- intermetallic TaRh₃ (P6₃/mmc): HSE06 volume 14.2 Å³/atom; vs experiment: TaRh3 (Pm-3m): volume 14.38 Å³/atom (diffraction)
- intermetallic HfCrAg (P4/nmm), on the lattice of HfNbAg: PBEsol (remark: without LO-TO splitting) top optical phonon 260 cm-1
- BaIn2Te4 (I422): PBEsol calculated band gap 0.69 eV
- Mg2Be4S3Se3 (P3m1): PBEsol+D3(BJ) (remark: doubtful: it includes the strain energy of another functional's geometry) energy of formation -1.02 eV/atom
- InSb2 (P-3m1): HSE06 density of states within about 0.2 eV of the Fermi level 0.506 states/eV per atom, mean Fermi velocity 10.58 10⁵ m/s
- ordered PbSe₀.₂₅S₀.₅Te₀.₂₅ (C2/m): LDA bulk modulus 59 GPa
- ordered Cd₀.₂₅Zn₀.₇₅Te (P-43m), on the lattice of PbZn3Te4: r²SCAN calculated smallest direct gap 1.158 eV
- BaRu₂BGe₂ (P4/mmm): PET-OMAD-S (machine-learned potential) elastic constant C44 55.51 GPa, Poisson's ratio (Hill average) 0.181, longitudinal speed of sound in a polycrystal 4.635 km/s, transverse speed of sound in a polycrystal 2.892 km/s, elastic Debye temperature 364.7 K
- ordered Ga₀.₇₅Al₀.₂₅P₀.₂₅As₀.₇₅ (Amm2): HSE06 volume 22.3 Å³/atom
- ordered InP₀.₂₅As₀.₂₅Sb₀.₅ (I-42m): PBEsol bulk modulus 50 GPa
- sodium calcium lanthanum bromide NaCaLaBr₆ (P3): PBEsol shear modulus (Hill average) 15.08 GPa, Young's modulus (Hill average) 39.60 GPa, elastic constant C11 51.41 GPa, elastic constant C12 22.92 GPa, elastic constant C13 30.19 GPa
- ordered ZnS₀.₅Se₀.₅ (R3m), +1% biaxial strain in the (0001) plane: optB88-vdW energy relative to the unstrained cell 1.512 meV/atom, mean in-plane stress, positive in tension 1.236 GPa
- intermetallic Ag₃RhCu₆ (Pm): LDA net moment 0.00 μB/atom
- YAsS2 (Cm): PET-MAD-S 1.6+D3(BJ) (machine-learned potential) shear modulus (Hill average) 16.88 GPa, Young's modulus (Hill average) 43.59 GPa, Poisson's ratio (Hill average) 0.292, longitudinal speed of sound in a polycrystal 4.024 km/s, transverse speed of sound in a polycrystal 2.182 km/s, elastic Debye temperature 242.5 K
- ordered SrMnSn₀.₅Ge₀.₅ (Imma): rev-vdW-DF2+SOC (remark: not the ground state) net moment 1.18 μB/atom
- Ti3Sn (P4/mmm): HSE06 energy of formation -0.28 eV/atom